Computed values

1. K2MgCoF6 (Fm-3m): HSE theoretical least direct gap 5.17 eV
2. Mn4SbAs (P4mm): r²SCAN formation energy -0.24 eV per atom
3. CsRb2Au3Bi2 (R-3m), temperature: 300, doping: 20: r²SCAN complexity factor with 10²⁰ electrons per cm³ at 300 K 1.7, ratio of the best axis's peak power factor with electrons at 300 K to the worst axis's at that doping 3.1, complexity factor with 10²⁰ holes per cm³ at 300 K 5.6, ratio of the best axis's peak power factor with holes at 300 K to the worst axis's at that doping 1.4
4. MnHfO3 (Pnma): r²SCAN density 8.02 g/cm³, energy above competing phases 57 meV/atom, cohesive energy 6.61 eV/atom
5. TiW2O6 (P4_2/mnm): GGA-PBEsol volume 10.8 Å³ per atom
6. FeRuF6 (R-3): r2SCAN+U density 4.53 g/cm³
7. LaSeI (P6_3/mmc): HSEsol formation energy -1.79 eV per atom
8. Cu3MnSe2S2 (Cmm2): r²SCAN largest atomic moment 2.59 μB, magnetisation 0.00 T, lead of parallel spins over the best other order -7 meV per magnetic atom
9. Ta2NbBr2Cl5 (C2/m): HSE theoretical least direct gap 1.50 eV
10. KSr2ScSe4 (Cmmm): DD-RSH-CAM with spin-orbit coupling theoretical excess of the least direct gap over the band gap by DD-RSH-CAM 0.00 eV
11. CoF3 (P4_2/mnm): r2SCAN+U volume 12.0 Å³ per atom; vs lab value: CoF3 (R-3c): volume = 12.09 Å³/atom (diffraction)
12. Gd3AuAl5 (P-62m): r²SCAN (remark: the magnetic order is undecided) magnetic moment 0.00 μB per atom
13. Zn2NCl (Pna2_1): HSE theoretical band gap 3.52 eV; vs lab value: band gap = 3.21 eV
14. Li5Mn6N6 (Pmm2): r²SCAN formation energy -0.52 eV per atom
15. SrBiO2I (Cmcm): DD-r2SCANH with spin-orbit coupling theoretical band gap 4.46 eV
16. BeThF6 (I-4): r²SCAN density 4.75 g/cm³, energy above competing phases 55 meV/atom, cohesive energy 5.91 eV/atom
17. Hf2GeO6 (I41/a): HSE formation energy -2.98 eV per atom
18. VMnRuGe (F-43m): r²SCAN bulk modulus 260 GPa
19. Ti8O (P-3m1): GGA-PBE density 4.65 g/cm³, energy above competing phases 12 meV/atom, cohesive energy 5.67 eV/atom, states at Fermi level 0.75 per eV per atom
20. LiRuGe (Cmcm), metal: Li: r²SCAN reduction limit against Li 0.40 V, capacity for Li of the first step of reduction 74 mAh/g, oxidation limit against Li 0.40 V, capacity for Li of the first step of oxidation 74 mAh/g
21. ScPt2In (P6_3/mmc): r²SCAN theoretical band gap 0.00 eV
22. zabuyelite (Li2CO3), start: r²SCAN: GW (G₀W₀@r2SCAN) theoretical band gap 9.49 eV; vs lab value: optical gap = 7.5 eV (roughly, between 7.1 and 7.6 eV by the onset's assumed shape, at 295 K, by reflection electron energy loss spectroscopy)
23. AgTaCl8 (P2/c): r2SCAN+rVV10 largest atomic moment 0.60 μB, magnetisation 0.00 T, lead of parallel spins over the best other order -13 meV per magnetic atom
24. TeO2 (Ia-3): r²SCAN formation energy -0.99 eV per atom; vs lab value: TeO2 (P41212): formation enthalpy = -78 kcal/mol, or -1.13 eV/atom (298 K)
25. Pb(OH)2 (Aea2): r2SCAN+rVV10 magnetic moment 0.00 μB per atom
26. Cs2FeInF6 (Fm-3m): r2SCAN+U largest atomic moment 4.07 μB, magnetisation 0.00 T, lead of parallel spins over the best other order -8 meV per magnetic atom
27. GaWCl8 (Cmcm): r2SCAN+U+rVV10 formation energy -1.09 eV per atom
28. LiBiO2 (C2/c): r²SCAN formation energy -1.60 eV per atom
29. Rb6Pd2Pt (P-3m1): GGA-PBE density 3.78 g/cm³, cohesive energy 1.88 eV/atom
30. Mg3BePo4 (I-42m): HSEsol magnetic moment 0.00 μB per atom
31. half-Heusler LiMgAs: HSE theoretical band gap 1.94 eV
32. NaCu4S4 (R-3m): r²SCAN volume 16.9 Å³ per atom